Computed values

Task: estimate the r2SCAN+D4 result for a neutral missing Zn atom (next to 3 S and 1 Se) in CdZn2S2Se (R3m) (24-atom supercell).
Answer: calculated largest eigenvalue gap in the neighborhood of the Fermi level 1.759 eV and calculated energy of the lowest unoccupied state relative to the highest occupied state 0.000 eV

As measured, TeO3 (R-3c) has a band gap of 3.25 eV (VF3-type rhombohedral (phase I, beta-TeO3), powder).
Task: estimate the RS-DDH result for beta-TeO3.
Answer: calculated largest eigenvalue gap in the neighborhood of the Fermi level 3.343 eV and calculated energy of the lowest unoccupied state relative to the highest occupied state 3.343 eV